DFT results

With r2SCAN+SOC, we obtain for La2P (space group I4_1/amd, tetragonal) a volume of 34.3 Å³/atom.
With DFT (r2SCAN), we obtain for Zr4PtAu (space group P4/mmm) a lattice constant a of 3.345 Å, a lattice constant c of 11.03 Å, a density of 10.19 g/cm³, a mean distance to the nearest neighbour of 2.936 Å and a mean distance from Au to its 12 nearest neighbours of 3.105 Å.
Calculations on PtIr2Cu3 (space group P-6m2) with hybrid DFT (HSE06) yield a density of states within about 0.2 eV of the Fermi level of 0.592 states/eV per atom.
Calculations on In2ScLa5N2 (space group I4/mmm, tetragonal) with PET-OMat-S (machine-learned potential) yield an elastic Debye temperature of 289.9 K.
With hybrid DFT (HSE06), we obtain for La2YScO6 (space group P-6m2) a volume of 19.5 Å³/atom.
With DFT (r2SCAN), we obtain for Ru5CoTa2 (space group I4/mmm, tetragonal) a formation energy of -0.16 eV/atom.
Calculations on tantalum phosphide (space group I4_1md, tetragonal) (-3.6% strain applied along the [001] axis) with DFT (r2SCAN) (remark: without LO-TO splitting) yield a highest zone-center phonon of 424 cm-1. Measurements on unstrained TaP (I41md) find a highest zone-centre phonon of 411 cm⁻¹ (single crystal, Raman at room temperature).
Calculations on SnMo2C (space group P-6m2, hexagonal) with DFT-PBEsol yield a formation energy of 0.13 eV/atom.
With DFT-PBEsol, we obtain for Ti6NbAlC4 (space group P-6m2) a volume of 12.5 Å³/atom.
Calculations on InMnAg2O4 (space group C2/m, monoclinic) with N12 (remark: doubtful: it includes the strain energy of another functional's geometry) yield a formation energy of -0.98 eV/atom.
With r2SCAN+D3(BJ)-ATM, we obtain for titanium monofluoride (space group R-3m, rhombohedral) (at 6 GPa) a volume of 12.1 Å³/atom.
With DFT (r2SCAN), we obtain for HfK2Cl2I4 (space group C2/m, monoclinic) (+2.4% strain applied along the [001] axis) a longest distance from Cl to its first shell of neighbours of 2.423 Å and a mean transverse strain of -0.653 %.
With hybrid DFT (HSE06), we obtain for AlGa2BAs4 (space group P-42m, tetragonal) (remark: without LO-TO splitting) a highest zone-center phonon of 542 cm-1.
Calculations on ZnAg2Sc3 (space group P4/mmm, tetragonal) (using the Sc3Ni2Zn cell parameters) with DFT-PBEsol (remark: without LO-TO splitting) yield a highest zone-center phonon of 268 cm-1.
With PBEsol0, we obtain for CrSbF6 (space group R-3, rhombohedral) a magnetic moment of 0.38 μB/atom.
Calculations on Rb2AsPS4 (space group P1, triclinic) with optPBE-vdW yield an energy of mixing from RbAsS2 and RbPS2 in the Cc structure of -3.234 meV/atom.
Calculations on Au9Nb2Hf (space group P-3m1, trigonal) (using the Nb2VAu9 cell parameters) with rVV10 (remark: doubtful: a missing or small moment may come from starting with too little spin, or none) yield a density of states within about 0.4 eV of the Fermi level of 1.419 states/eV per atom.
With DFT (LDA), we obtain for ordered Hg0.25Mg0.75Se (space group P-43m, cubic) a calculated band gap of 1.22 eV.
With hybrid DFT (HSE06), we obtain for TiScS (space group P4/nmm, tetragonal) a volume of 18.0 Å³/atom.
Calculations on In2TlRbSe2 (space group P-1, triclinic) with PET-MAD-S 1.6 (machine-learned potential) yield a highest zone-centre vibration of the computed cell of 179.0 cm⁻¹.
With DFT (r2SCAN), we obtain for CrBaO3 (space group Pm-3m, cubic) (using the BaMoO3 cell parameters) a magnetic moment of 0.40 μB/atom.
With hybrid DFT (HSE06), we obtain for CsTe (space group Pbam, orthorhombic) a calculated band gap of 1.81 eV.
With DFT-PBEsol, we obtain for NaK2OI (space group P4/mmm, tetragonal) a lowest optical phonon at the zone centre (negative if imaginary) of 53.40 cm⁻¹.
With hybrid DFT (HSE06), we obtain for CuAlSeS (space group Cm) (remark: doubtful) a calculated band gap of 0.38 eV.
Calculations on Na2CdZn3AlGaO8 (space group P1) with MACE-MPA-0 (machine-learned potential) yield a formation energy of -1.90 eV/atom.
With PET-OMAD-S (machine-learned potential), we obtain for Al4Pt2Ru (space group R-3m, rhombohedral) (+2% strain applied along the [0001] axis) (remark: without LO-TO splitting) a highest zone-center phonon of 344 cm-1.
With PBEsol+D3, we obtain for BeTe (space group P-3m1) a calculated band gap of 2.47 eV. Experiment gives BeTe (F-43m) a band gap of 2.8 eV.
Calculations on Al4NbLu (space group F-43m, cubic) with hybrid DFT (HSE06) yield a volume of 17.3 Å³/atom.
With WC, we obtain for Zn3PtBa (space group I4mm, tetragonal) a calculated band gap of 0.00 eV.
With WC, we obtain for Fe2Sb2O7 (space group C2/m, monoclinic) (remark: not the ground state) a density of states within about 0.4 eV of the Fermi level of 0.483 states/eV per atom, a spin polarisation near the Fermi level of -87.27 % and a largest spin moment on one atom of 3.631 μB.
With PET-MAD-S 1.6 (machine-learned potential), we obtain for ZrNbCGa (space group P-3m1, trigonal) an elastic constant C44 of 119.3 GPa, a Poisson's ratio (Hill average) of 0.233, a longitudinal speed of sound in a polycrystal of 6.371 km/s, a transverse speed of sound in a polycrystal of 3.761 km/s and an elastic Debye temperature of 495.8 K.
With DFT (r2SCAN), we obtain for ZrTi3B4 (space group Pmm2) a formation energy of -0.82 eV/atom.